compound; symmetry; system; theory; remark; V/N [Å^3/atom]; expt.
rock salt TlBr; -; -; DFT-PBEsol; -; 35.3; TlBr (Pm-3m): volume = 31.52 Å³/atom (diffraction)
AuCsO₂; #63; -; MACE-MPA-0 (machine-learned potential); -; 26.7; -
Sn₄CGe₃; #156; -; GFN1-xTB (tight binding); -; 24.0; -
Sc4Nb3Se; Cmmm; -; r2SCAN+SOC; -; 21.1; -
Ni₅Pt; #187; (0001)-plane biaxial strain: +1.5%; PET-OMat-S (machine-learned potential); -; 12.1; -
TaNbC2; P-6; -; SCAN; -; 12.3; -
Cs2PbO3; Cmc21; -; r2SCAN+rVV10+SOC; doubtful; 22.0; -
MgRh2PtB; P4/mmm; -; DFT-HSE06; -; 13.6; -
YInGe2O7; C2; -; DFT-r2SCAN; -; 13.4; -
GaTl₂In₃Pd₆; #65; -; DFT-PBEsol; -; 17.2; -
Mg₄BaGe₃; #123; -; DFT-r2SCAN; -; 23.3; -
LaCaNO; #160; -; DFT-PBEsol; -; 16.2; -
rock salt BaTe; -; -; rev-vdW-DF2; -; 42.8; volume = 42.62 Å³/atom (diffraction)
Mo₂V₃; #166; uniaxial strain ε = -1.5% along [0001]; DFT-HSE06; -; 13.8; -
Si₂Al₃; #166; -; DFT-r2SCAN; -; 15.0; -
SnCu₂S₃; #44; -; DFT-HSE06; -; 20.4; SnCu2S3 (Cc): volume = 20.11 Å³/atom (diffraction)
PbRhTiLi; #216; -; PET-OMAD-S+D3(BJ) (machine-learned potential); -; 15.1; -
Au₂SrBaP₂; #164; -; DFT-HSE06; -; 24.3; -
Au₂KRbSeS; #38; (001)-plane biaxial strain: +1%; DFT-r2SCAN; -; 30.8; -
K₃O₄F; #139; -; DFT-PBEsol; -; 17.0; -
HgZn₃S₄; #38; -; DFT-PBEsol; -; 21.7; -
Ni₂LaCaSi₄; #38; -; OFR2; -; 17.1; -
Ir₇Ti; #225; -; SevenNet-l3i5 (machine-learned potential); -; 14.4; -
Ga₂InTeSe₂; #156; (0001)-plane biaxial strain: +2.4%; MACE-MPA-0+D3(BJ) (machine-learned potential); -; 28.9; -
GaAuTi; #216; -; MS2; -; 18.3; -
In5GaAsPSb4; Cm; +1% uniaxial strain along [100]; DFT (LDA); -; 30.2; -
TiZnCu₂S₄; #121; -; DFT (LDA); -; 17.8; -
Zn₄FeMn; #123; -; SevenNet-l3i5 (machine-learned potential); -; 14.0; -
Al₂ZnGeN₄; #121; -; PET-OMat-S (machine-learned potential); -; 11.2; -
Hg₅Se₄Te; #160; -; r2SCAN-L; -; 31.6; -
MoTiP; #59; -; MACE-MPA-0 (machine-learned potential); doubtful: it relaxed to a cell whose proportions differ from the given one's by over 8%; 14.7; -
RhNaRb₂I₄Br₂; #12; -; r2SCAN+D3(BJ); -; 36.1; -